DFT (PBE) run on CoAu [R-3m] finished: DOS near E_F (about ±0.2 eV) = 1.217 states/eV per atom, mean Fermi speed = 3.169 10⁵ m/s, degree of spin polarisation around E_F = -76.53 %, largest single-site spin moment (m_max) = 1.807 μB
TPSS run on B2 TiAu finished: DOS near E_F (about ±0.2 eV) = 1.043 states/eV per atom, mean Fermi speed = 2.984 10⁵ m/s, degree of spin polarisation around E_F = 18.11 %, largest single-site spin moment (m_max) = 0.744 μB [experiment: TiAu (orthorhombic Pmma): ordered moment 0.15 μB (for Ti, neutron diffraction)]
rSCAN run on Ge2Si [I4/mmm] finished: DOS near E_F (about ±0.2 eV) = 0.392 states/eV per atom, mean Fermi speed = 11.57 10⁵ m/s
DFT (PBEsol) run on NbMoRu2 [P4/mmm, tetragonal], (100) biaxial strain, ε_∥ = +1.5%, ε_⊥ = 0 finished: DOS near E_F (about ±0.2 eV) = 1.133 states/eV per atom, energy relative to the unstrained structure = 12.19 meV/atom, half-trace of the in-plane stress tensor (compression negative) = 8.818 GPa
DFT (PBE) run on Ti3Te4 [C2/m], -1% biaxial strain in the (001) plane finished: DOS near E_F (about ±0.2 eV) = 0.876 states/eV per atom, energy relative to the unstrained structure = 1.854 meV/atom, half-trace of the in-plane stress tensor (compression negative) = -1.238 GPa
DFT (PBE) run on Li2PtIn [F-43m, cubic] finished: DOS near E_F (about ±0.2 eV) = 0.351 states/eV per atom, mean Fermi speed = 8.829 10⁵ m/s
LAK run on Hg3Bi2 [Pn-3m, cubic] (remark: doubtful) finished: DOS near E_F (about ±0.2 eV) = 0.494 states/eV per atom
r2SCAN meta-GGA run on HgSn4S5 [I4/mmm] finished: DOS near E_F (about ±0.2 eV) = 0.201 states/eV per atom
LDA (VWN) run on Ni6InSn [P4/mmm, tetragonal] (remark: doubtful) finished: DOS near E_F (about ±0.2 eV) = 1.000 states/eV per atom
PBE+D3(BJ) run on ReSSe [P-3m1, trigonal], +3% (0001) biaxial strain finished: DOS near E_F (about ±0.2 eV) = 0.714 states/eV per atom, energy relative to the unstrained structure = 8.108 meV/atom, half-trace of the in-plane stress tensor (compression negative) = 2.679 GPa
DFT (PBEsol) run on L10 NiPt [P4/mmm] finished: DOS near E_F (about ±0.2 eV) = 1.464 states/eV per atom, mean Fermi speed = 3.618 10⁵ m/s, intraband plasma frequency ω_p (isotropic average) = 7.545 eV, unscreened plasma energy in the basal plane = 7.198 eV, free-carrier plasma energy in the c direction = 8.194 eV, ρ_0λ averaged over transport directions = 4.111 10⁻¹⁶ Ω m²
DFT (PBEsol) run on Zr2TiMoN4 [I-4m2, tetragonal], +1% (001) biaxial strain finished: DOS near E_F (about ±0.2 eV) = 0.553 states/eV per atom, energy relative to the unstrained structure = 4.432 meV/atom, half-trace of the in-plane stress tensor (compression negative) = 6.459 GPa
TPSS run on Hg2AsBr [P3m1, trigonal] finished: DOS near E_F (about ±0.2 eV) = 0.292 states/eV per atom, mean Fermi speed = 6.396 10⁵ m/s
DFT (PBE) run on AlAgCu2 [P2/m, monoclinic] finished: DOS near E_F (about ±0.2 eV) = 0.294 states/eV per atom, mean Fermi speed = 9.023 10⁵ m/s
DFT (PBEsol) run on NaLaSi4 [Pmmm, orthorhombic] finished: DOS near E_F (about ±0.2 eV) = 0.528 states/eV per atom
DFT (PBEsol) run on WMo2 [C2/m, monoclinic], +2% (001) biaxial strain finished: DOS near E_F (about ±0.2 eV) = 0.558 states/eV per atom, energy relative to the unstrained structure = 17.77 meV/atom, half-trace of the in-plane stress tensor (compression negative) = 9.080 GPa
TPSS run on rock salt HfC [Fm-3m, cubic], uniaxially strained by +1% along [001] finished: DOS near E_F (about ±0.2 eV) = 0.142 states/eV per atom, energy relative to the unstrained structure = 1.803 meV/atom, uniaxial stress (+ tensile, − compressive) = 4.771 GPa
DFT-LDA run on MnNBr [P-6m2, hexagonal], lattice parameters set to ReNBr values finished: DOS near E_F (about ±0.2 eV) = 0.653 states/eV per atom, degree of spin polarisation around E_F = 56.34 %, largest single-site spin moment (m_max) = 2.707 μB
r²SCAN+rVV10 run on ReAuZn2 [P4/mmm, tetragonal] finished: DOS near E_F (about ±0.2 eV) = 0.524 states/eV per atom, mean Fermi speed = 4.618 10⁵ m/s
DFT (PBE) run on Ti2AgIn [P4mm, tetragonal] finished: DOS near E_F (about ±0.2 eV) = 0.983 states/eV per atom, mean Fermi speed = 2.592 10⁵ m/s
r2SCAN meta-GGA run on Fe2Ni [P-3m1, trigonal] finished: DOS near E_F (about ±0.2 eV) = 0.839 states/eV per atom, mean Fermi speed = 3.508 10⁵ m/s, degree of spin polarisation around E_F = -68.94 %, largest single-site spin moment (m_max) = 2.776 μB
DFT (PBEsol) run on SrY2CoO5 [Immm, orthorhombic], +2.4% (001) biaxial strain finished: DOS near E_F (about ±0.2 eV) = 0.196 states/eV per atom, degree of spin polarisation around E_F = -55.04 %, energy relative to the unstrained structure = 12.98 meV/atom, half-trace of the in-plane stress tensor (compression negative) = 6.500 GPa
DFT (PBE) run on Cr4CN3 [Cmmm, orthorhombic] finished: DOS near E_F (about ±0.2 eV) = 0.742 states/eV per atom, degree of spin polarisation around E_F = 39.79 %, largest single-site spin moment (m_max) = 1.794 μB
RPBE run on rock salt ZrN [Fm-3m, cubic], (001) biaxial strain, ε_∥ = +3%, ε_⊥ = 0 finished: DOS near E_F (about ±0.2 eV) = 0.367 states/eV per atom, mean Fermi speed = 9.287 10⁵ m/s, energy relative to the unstrained structure = 37.67 meV/atom, half-trace of the in-plane stress tensor (compression negative) = 15.06 GPa
WC run on Ca2Ge [P63/mmc, hexagonal], at 4 GPa finished: DOS near E_F (about ±0.2 eV) = 0.083 states/eV per atom
r2SCAN meta-GGA run on MoNi2Cu [P-6m2, hexagonal] finished: DOS near E_F (about ±0.2 eV) = 0.918 states/eV per atom, mean Fermi speed = 3.517 10⁵ m/s
DFT (PBE) run on SiSn [R3m], -2.25% uniaxial strain along [11-20], other dimensions held finished: DOS near E_F (about ±0.2 eV) = 0.111 states/eV per atom, energy relative to the unstrained structure = 3.918 meV/atom, uniaxial stress (+ tensile, − compressive) = -2.109 GPa
SCAN run on Ba2FeNiO6 [P4/mmm, tetragonal] finished: DOS near E_F (about ±0.2 eV) = 0.559 states/eV per atom, degree of spin polarisation around E_F = -40.54 %, largest single-site spin moment (m_max) = 3.175 μB
DFT (PBE) run on CoAgCu2 [P2] finished: DOS near E_F (about ±0.2 eV) = 0.829 states/eV per atom, degree of spin polarisation around E_F = -63.63 %, largest single-site spin moment (m_max) = 1.741 μB
r2SCAN meta-GGA run on TaSi4C5 [R3m] finished: DOS near E_F (about ±0.2 eV) = 0.240 states/eV per atom
revTPSS run on FeCo2Ni [P4/mmm], +0.5% biaxial strain in the (100) plane finished: DOS near E_F (about ±0.2 eV) = 0.810 states/eV per atom, mean Fermi speed = 3.443 10⁵ m/s, degree of spin polarisation around E_F = -62.66 %, largest single-site spin moment (m_max) = 2.654 μB
WC run on CaBe2Ge2-type SrPt2As2, -1.6% (100) biaxial strain finished: DOS near E_F (about ±0.2 eV) = 0.536 states/eV per atom